[DFT (r2SCAN)] LaHf2Pd9 intermetallic (P4/mmm, #123): rigidity modulus = 73.5 GPa, Young's modulus (Y) = 191 GPa, Poisson ratio = 0.30, crystal density = 12.1 g/cm³, modulus of hydrostatic compression = 161 GPa, universal anisotropic index = 0.10
[DFT (r2SCAN)] Sc5HfAg4 intermetallic (P4/mmm, #123): rigidity modulus = 38.3 GPa, Young's modulus (Y) = 100 GPa, Poisson ratio = 0.31, crystal density = 6.74 g/cm³, modulus of hydrostatic compression = 86.2 GPa, universal anisotropic index = 0.42
[r²SCAN+U+rVV10] francium cobalt chloride FrCoCl3 (P63/mmc, #194): rigidity modulus = 12.1 GPa, Young's modulus (Y) = 30.7 GPa, Poisson ratio = 0.27, crystal density = 4.72 g/cm³, modulus of hydrostatic compression = 21.5 GPa, universal anisotropic index = 0.72
[r²SCAN+rVV10] strontium tin selenide Sr5SnSe6 (C2/m, #12): rigidity modulus = 29.4 GPa, Young's modulus (Y) = 73.2 GPa, Poisson ratio = 0.25, crystal density = 4.76 g/cm³, modulus of hydrostatic compression = 47.9 GPa, universal anisotropic index = 1.0
[DFT (r2SCAN)] Ag (Fm-3m): rigidity modulus = 29.3 GPa, Young's modulus (Y) = 80.3 GPa, Poisson ratio = 0.37, crystal density = 10.4 g/cm³, modulus of hydrostatic compression = 103 GPa, universal anisotropic index = 1.5 [expt.: shear modulus 30.3 GPa (293 K, isotropic aggregate), Young's modulus 75.8 GPa (fcc, average), Poisson's ratio 0.37 (fcc, annealed), density 10.5 g/cm³ (bulk), bulk modulus 101.2 GPa (single crystal, from literature single-crystal elastic constants)]
[DFT (r2SCAN)] lanthanum rhodium silicide La4Rh3Si (Pmm2, #25): rigidity modulus = 13.0 GPa, Young's modulus (Y) = 36.7 GPa, Poisson ratio = 0.41, crystal density = 7.59 g/cm³, modulus of hydrostatic compression = 70.3 GPa, universal anisotropic index = 3.0
[r²SCAN+rVV10] C6H14ClGdN10O7 (P-1, #2): rigidity modulus = 11.0 GPa, Young's modulus (Y) = 28.4 GPa, Poisson ratio = 0.28, crystal density = 2.31 g/cm³, modulus of hydrostatic compression = 18.8 GPa, universal anisotropic index = 2.8
[r²SCAN+U] MnScF7 (P21): rigidity modulus = 40.4 GPa, Young's modulus (Y) = 95.8 GPa, Poisson ratio = 0.18, crystal density = 3.59 g/cm³, modulus of hydrostatic compression = 47.9 GPa, universal anisotropic index = 2.1
[r²SCAN+rVV10] strontium tin sulfide SrSnS2 (P4/mmm, #123): rigidity modulus = 30.8 GPa, Young's modulus (Y) = 78.6 GPa, Poisson ratio = 0.27, crystal density = 4.36 g/cm³, modulus of hydrostatic compression = 57.8 GPa, universal anisotropic index = 1.9
[DFT (r2SCAN)] scandium cobalt silver carbide Sc2CoAgC (P4/mmm, #123): rigidity modulus = 70.4 GPa, Young's modulus (Y) = 178 GPa, Poisson ratio = 0.26, crystal density = 5.80 g/cm³, modulus of hydrostatic compression = 123 GPa, universal anisotropic index = 0.82
[DFT (r2SCAN)] Mg16Al13 (I-43m): rigidity modulus = 31.0 GPa, Young's modulus (Y) = 78.2 GPa, Poisson ratio = 0.26, crystal density = 2.16 g/cm³, modulus of hydrostatic compression = 54.2 GPa, universal anisotropic index = 0.03
[DFT (r2SCAN)] lanthanum aluminum germanide La3Al3Ge2 (Cmcm, #63): rigidity modulus = 43.7 GPa, Young's modulus (Y) = 108 GPa, Poisson ratio = 0.23, crystal density = 5.23 g/cm³, modulus of hydrostatic compression = 67.2 GPa, universal anisotropic index = 0.22
[DFT (r2SCAN)] scandium manganese iron germanide Sc2MnFeGe2 (Ibam, #72): rigidity modulus = 69.0 GPa, Young's modulus (Y) = 167 GPa, Poisson ratio = 0.21, crystal density = 5.62 g/cm³, modulus of hydrostatic compression = 95.9 GPa, universal anisotropic index = 0.41
[DFT (r2SCAN)] Ni5Ga2Si (I4/mmm): rigidity modulus = 73.3 GPa, Young's modulus (Y) = 196 GPa, Poisson ratio = 0.34, crystal density = 8.55 g/cm³, modulus of hydrostatic compression = 201 GPa, universal anisotropic index = 1.6
[r²SCAN+rVV10] NbSiTe (P4/nmm): rigidity modulus = 36.1 GPa, Young's modulus (Y) = 90.2 GPa, Poisson ratio = 0.25, crystal density = 6.55 g/cm³, modulus of hydrostatic compression = 49.1 GPa, universal anisotropic index = 5.7
[DFT (r2SCAN)] InS (Pnnm): rigidity modulus = 19.5 GPa, Young's modulus (Y) = 47.3 GPa, Poisson ratio = 0.21, crystal density = 4.91 g/cm³, modulus of hydrostatic compression = 19.8 GPa, universal anisotropic index = 3.7 [expt.: density 5.18 g/cm³]
[DFT (r2SCAN)] Ti3Rh intermetallic (Immm, #71): rigidity modulus = 69.4 GPa, Young's modulus (Y) = 181 GPa, Poisson ratio = 0.30, crystal density = 6.56 g/cm³, modulus of hydrostatic compression = 152 GPa, universal anisotropic index = 0.06
[r²SCAN+U] tantalum vanadium molybdenum oxide TaV2MoO6 (R3, #146): rigidity modulus = 79.9 GPa, Young's modulus (Y) = 209 GPa, Poisson ratio = 0.31, crystal density = 6.98 g/cm³, modulus of hydrostatic compression = 183 GPa, universal anisotropic index = 0.85
[r²SCAN+rVV10] zirconium gallium telluride Zr2GaTe (Cmcm, #63): rigidity modulus = 51.0 GPa, Young's modulus (Y) = 122 GPa, Poisson ratio = 0.19, crystal density = 7.12 g/cm³, modulus of hydrostatic compression = 54.2 GPa, universal anisotropic index = 2.0
[DFT (r2SCAN)] BaPd4Al8 (I4/mmm): rigidity modulus = 67.1 GPa, Young's modulus (Y) = 168 GPa, Poisson ratio = 0.25, crystal density = 5.86 g/cm³, modulus of hydrostatic compression = 112 GPa, universal anisotropic index = 0.24
[r²SCAN+rVV10] La2InSe (Cmcm): rigidity modulus = 28.1 GPa, Young's modulus (Y) = 73.2 GPa, Poisson ratio = 0.30, crystal density = 6.42 g/cm³, modulus of hydrostatic compression = 60.5 GPa, universal anisotropic index = 2.1
[r²SCAN+rVV10] C14H9BrN2 (P21, #4): rigidity modulus = 5.9 GPa, Young's modulus (Y) = 15.3 GPa, Poisson ratio = 0.30, crystal density = 1.76 g/cm³, modulus of hydrostatic compression = 13.0 GPa, universal anisotropic index = 6.9
[DFT (r2SCAN)] tungsten (W): rigidity modulus = 162 GPa, Young's modulus (Y) = 417 GPa, Poisson ratio = 0.28, crystal density = 19.2 g/cm³, modulus of hydrostatic compression = 322 GPa, universal anisotropic index = 0.02 [expt.: shear modulus 153 GPa (bcc), Young's modulus 411 GPa (bcc), Poisson's ratio 0.28 (bcc), density 19.3 g/cm³ (bulk), bulk modulus 323.2 GPa (300 K)]
[r²SCAN+rVV10] PdSe6Cl2 (P21/c, #14): rigidity modulus = 8.2 GPa, Young's modulus (Y) = 21.8 GPa, Poisson ratio = 0.33, crystal density = 4.64 g/cm³, modulus of hydrostatic compression = 18.5 GPa, universal anisotropic index = 10
[DFT (r2SCAN)] calcium zinc oxide Ca3ZnO (Pm-3m, #221): rigidity modulus = 30.8 GPa, Young's modulus (Y) = 77.1 GPa, Poisson ratio = 0.25, crystal density = 3.02 g/cm³, modulus of hydrostatic compression = 51.5 GPa, universal anisotropic index = 1.0
[DFT (r2SCAN)] strontium silver phosphide SrAgP (P63/mmc, #194): rigidity modulus = 39.6 GPa, Young's modulus (Y) = 97.8 GPa, Poisson ratio = 0.24, crystal density = 5.38 g/cm³, modulus of hydrostatic compression = 58.9 GPa, universal anisotropic index = 0.30
[DFT (r2SCAN)] Pd2AgBi intermetallic (Fm-3m, #225): rigidity modulus = 24.2 GPa, Young's modulus (Y) = 67.9 GPa, Poisson ratio = 0.41, crystal density = 12.1 g/cm³, modulus of hydrostatic compression = 120 GPa, universal anisotropic index = 4.2
[DFT (r2SCAN)] Pd3PtSe4 (P42/m): rigidity modulus = 28.5 GPa, Young's modulus (Y) = 78.4 GPa, Poisson ratio = 0.38, crystal density = 8.57 g/cm³, modulus of hydrostatic compression = 105 GPa, universal anisotropic index = 0.68
[DFT (r2SCAN)] vanadium antimonide V5Sb4 (I4/m, #87): rigidity modulus = 38.7 GPa, Young's modulus (Y) = 96.5 GPa, Poisson ratio = 0.25, crystal density = 6.68 g/cm³, modulus of hydrostatic compression = 63.4 GPa, universal anisotropic index = 0.47
[DFT (r2SCAN)] TlIn3F10 (Pmma): rigidity modulus = 26.2 GPa, Young's modulus (Y) = 66.8 GPa, Poisson ratio = 0.27, crystal density = 5.92 g/cm³, modulus of hydrostatic compression = 44.5 GPa, universal anisotropic index = 3.0
[DFT (r2SCAN)] iron nickel phosphide FeNi3P2 (Ibam, #72): rigidity modulus = 68.8 GPa, Young's modulus (Y) = 186 GPa, Poisson ratio = 0.35, crystal density = 7.30 g/cm³, modulus of hydrostatic compression = 202 GPa, universal anisotropic index = 0.53
[r²SCAN+rVV10] potassium iron sulfide K9Fe2S7 (P213, #198): rigidity modulus = 12.0 GPa, Young's modulus (Y) = 31.1 GPa, Poisson ratio = 0.30, crystal density = 2.31 g/cm³, modulus of hydrostatic compression = 25.6 GPa, universal anisotropic index = 0.03